Calculated properties

(101) Au1 Zr2 surface [I4/mmm, no. 139], t_film = 6.3 Å by PBEsol → calculated band gap 0.00 eV
K1 Sb1 Se2 [P2/c, no. 13] by PBE → calculated band gap 1.13 eV
ZnWO4 (zinc tungstate) [P2/c, no. 13] by HSE06@PBE → calculated band gap 4.74 eV
(11-20) Al2 As5 Ga2 In1 surface [R3m, no. 160], t_film = 6.1 Å by LDA → calculated band gap 0.26 eV
(111) α-tin surface [Fd-3m, no. 227], 15.1 Å layer with hydrogen surface passivation by LDA → calculated band gap 0.00 eV; vs expt.: bulk Sn (α, Fd-3m): band gap 0.0 eV (0 K)
Bi1 Sb1 Te3 [C2/m, no. 12], freestanding sheet, number of layers: 1 by LDA → calculated band gap 0.86 eV
2H-WSSe, freestanding sheet, number of layers: 1 by LDA → calculated band gap 1.76 eV; vs expt.: WSSe (P3m1): optical gap 1.9 eV (film, 1 layer, 0 K, photoluminescence)
(11-20) Ga1 In1 N2 surface [P3m1, no. 156], t_film = 6.7 Å by vdW-DF2 → calculated band gap 0.90 eV; vs expt.: In0.5Ga0.5N (alloy, wurtzite, P63mc): band gap 1.75 eV (film, 295 K, optical absorption)
(11-20) Hg1 Mg3 S2 Se2 surface [P3m1, no. 156], t_film = 8.3 Å by PBEsol → calculated band gap 2.00 eV
In1 N2 Sc1 [P2/m, no. 10] by r²SCAN → calculated band gap 1.97 eV
TiO2 (titanium dioxide) [P6222, no. 180], (11-20) slab, t_film = 9.5 Å by r²SCAN → calculated band gap 3.40 eV; vs expt.: bulk TiO2 (phase not stated): band gap 3.2 eV (bulk)
Ba1 Nb1 O6 Pb1 Zr1 [I4/mmm, no. 139] by PBEsol → calculated band gap 0.00 eV